First-principles data

Task: estimate the SevenNet-0 (machine-learned potential) result for BaMnSb₂ in I4/mmm.
Answer: atomic volume 31.1 Å3/atom
In experiments on it, the volume is 31.22 Å³/atom (diffraction).

Task: estimate the CHGNet 0.3.0 (machine-learned potential) result for cubic Cs₂AgSbBr₆.
Answer: atomic volume 36.6 Å3/atom